Calculated properties

crystal & space group & system & experiment & method & remark & result \\
\hline
rhombohedral SnGe$_7$ & R3, #146 & (0001) biaxial strain, ε = +1.2% & - & DFT-PBE & - & a-axis length 10.40 Å; c lattice constant 6.027 Å; density 5.534 g cm⁻³; mean nearest-neighbour distance 2.535 Å; shortest Ge–X distance (X in the first shell) 2.491 Å; longest Ge–neighbour distance in the first coordination sphere 2.751 Å \\
fcc Co & - & - & C12 = 160 GPa (298 K), C44 = 92 GPa (298 K), Poisson's ratio = 0.337 (β (fcc), 298 K); Co (P63/mmc): longitudinal speed of sound = 5.732 km/s; Co (cubic close-packed (fcc), nanocrystalline, Fm-3m): ordered moment = 1.8 μB (film, 21.6 nm, for Co, 300 K, SQUID magnetometry); Co (fcc + hcp): transverse speed of sound = 2.98 km/s (polycrystal, cast, mixed 33% fcc and 67% hcp) & DFT-PBEsol & - & elastic modulus C$_{12}$ 191.7 GPa; elastic modulus C$_{44}$ 165.8 GPa; largest local spin magnetic moment μ$_{spin}$ 1.707 Bohr magnetons; Poisson's ratio (Voigt–Reuss–Hill average) 0.288; polycrystalline longitudinal sound velocity 6.496 km/s; polycrystalline shear wave velocity 3.543 km/s \\
monoclinic Mo$_2$S$_3$Se & C2/m, #12 & - & - & PBE+D3(BJ) & - & shortest S–X distance (X in the first shell) 2.396 Å; longest S–neighbour distance in the first coordination sphere 2.404 Å \\
TaMoN & P4/nmm & - & - & DFT-PBEsol & - & ρλ figure of merit for c-axis transport 65.85 10⁻¹⁶ Ω m² \\
rhombohedral Ru$_2$Co$_2$NiSi$_{10}$ & R3m, #160 & -0.75% [0001] uniaxial strain & - & SevenNet-0 (machine-learned potential) & - & atomic volume 13.8 Å^3/atom \\
tetragonal HgZnTe$_2$ & P$\bar{4}$m2, #115 & -4.5% [001] uniaxial strain & - & Stillinger-Weber (force field) & - & atomic volume 30.5 Å^3/atom \\
GeBi3SbTe7 & P3m1 & -2.25% biaxial strain in the (0001) plane, other dimensions held & - & HSE06@PBE & doubtful: the step to a band edge, which was taken from another method's bands, may not hold here & calculated smallest valence-to-conduction band gap at the same k-point 0.565 eV \\
orthorhombic HFeSe$_2$ & Pnnm, #58 & (100) biaxial strain, ε = +3% & - & DFT (LDA) & - & net spin moment 0.20 μ_B/atom \\
zinc-blende TiC & F$\bar{4}$3m, #216 & - & TiC (Fm-3m): bulk modulus = 240 GPa & DFT-PBEsol & - & bulk modulus K 173 GPa \\
trigonal Co$_3$Ta$_2$Si$_4$ & P$\bar{3}$m1, #164 & - & - & DFT (LDA) & doubtful: it includes the strain energy of another functional's geometry & ΔH$_f$ -0.42 eV/atom \\
trigonal In$_5$GaP$_6$ & P3m1, #156 & -0.75% [0001] uniaxial strain & - & HSE06@PBE & - & calculated band gap E$_g$ 1.22 eV \\
monoclinic Nb$_2$W$_2$Mo & Cm, #8 & (001) biaxial strain, ε = -1.5% & - & DFT-r2SCAN & - & a-axis length 12.99 Å; b lattice parameter 4.486 Å; c lattice constant 2.838 Å; density 13.16 g cm⁻³; mean nearest-neighbour distance 2.722 Å; shortest W–X distance (X in the first shell) 2.725 Å \\
SnGeSi2O8 & Pmmm & +2% biaxial strain in the (001) plane & - & PET-MAD-S 1.6 (machine-learned potential) & - & elastic strain energy 16.09 meV per atom; average of the two in-plane principal stresses (tension taken as positive) 13.29 GPa \\
monoclinic CsRbBi$_2$F$_8$ & P2/m, #10 & (010) biaxial strain, ε = -1% & - & DFT-PBEsol & - & longest F–neighbour distance in the first coordination sphere 2.567 Å; (010) out-of-plane strain 0.905 % \\
trigonal Al$_3$PAs$_2$ & P3m1, #156 & - & - & DFT (LDA) & - & atomic volume 21.5 Å^3/atom \\
HfZrO$_4$ & - & freestanding sheet, uniaxial strain of +2% in the sheet plane, transverse to the shortest primitive vector & - & DFT-PBEsol & - & minimum optical phonon frequency ω$_{min}$ at the Γ point (imaginary modes negative) 74.96 cm-1 \\
InTe & Fm-3m & -3% uniaxial strain along [001] & - & DFT-PBE & - & DOS within ~0.2 eV of E$_F$ 0.498 states/eV per atom; average Fermi velocity 8.926 10⁵ m/s; uniaxial stress (+ tensile, − compressive) -2.334 GPa \\
h-BN & - & - & band gap = 5.9 eV (hexagonal, direct) & HSE06@PBE & - & calculated band gap E$_g$ 4.81 eV \\
tetragonal Nb$_2$RuCu & P4/mmm, #123 & -1% [001] uniaxial strain & - & PET-OMat-S (machine-learned potential) & - & atomic volume 15.7 Å^3/atom \\
rutile SnO$_2$ & - & - & volume = 11.92 Å³/atom (diffraction) & MS2 & - & atomic volume 12.1 Å^3/atom \\
PdSn & Pnma & - & - & AM05 & - & DOS within ~0.2 eV of E$_F$ 0.244 states/eV per atom \\
orthorhombic WPt & Pmma, #51 & (100) biaxial strain, ε = -2% & - & CHGNet 0.3.0 (machine-learned potential) & - & atomic volume 15.4 Å^3/atom \\
tetragonal YMoSi & P4/nmm, #129 & - & - & DFT-PBEsol & - & atomic volume 18.9 Å^3/atom \\
Zn4S3Te & P3m1 & - & - & MACE-MPA-0 (machine-learned potential) & - & elastic modulus C$_{44}$ 20.60 GPa; Poisson's ratio (Voigt–Reuss–Hill average) 0.315; polycrystalline longitudinal sound velocity 4.454 km/s; polycrystalline shear wave velocity 2.315 km/s; elastic Debye temperature θ$_D$ 274.0 K \\
Pb2FeNbO6 & P4/mmm & -0.8% biaxial strain in the (001) plane & - & DFT-r2SCAN & - & net spin moment 0.48 μ_B/atom \\
cubic Sr$_2$TiMnO$_6$ & Fm$\bar{3}$m, #225 & - & - & DFT-PBE & not the ground state; doubtful & hole effective mass (harmonic mean over directions) 3.026 m_e \\
orthorhombic GaAlAs$_2$ & Pmc2$_1$, #26 & - & - & DFT-r2SCAN & - & ⟨ε$_∞$⟩ 9.502; long-wavelength index of refraction (isotropic average) 3.083 \\
hexagonal LuIn$_2$GaO$_6$ & P$\bar{6}$m2, #187 & - & - & MACE-MPA-0 (machine-learned potential) & without LO-TO splitting & maximum zone-center phonon frequency (no LO-TO splitting) 637 cm-1 \\
PbCdTe2 & P3m1 & - & - & DFT (LDA) & - & calculated smallest valence-to-conduction band gap at the same k-point 1.290 eV \\
In$_3$GaTe$_4$ & - & freestanding sheet & - & DFT-PBE & - & valence band maximum below the vacuum level 5.41 eV \\
MoS$_2$ & - & freestanding sheet, +3.6% in-plane biaxial strain & - & DFT-PBE & without LO-TO splitting & maximum zone-center phonon frequency (no LO-TO splitting) 440 cm-1 \\
BiLaO6Sc2 & R32 & - & - & DFT-PBE & - & ΔH$_f$ -2.89 eV/atom \\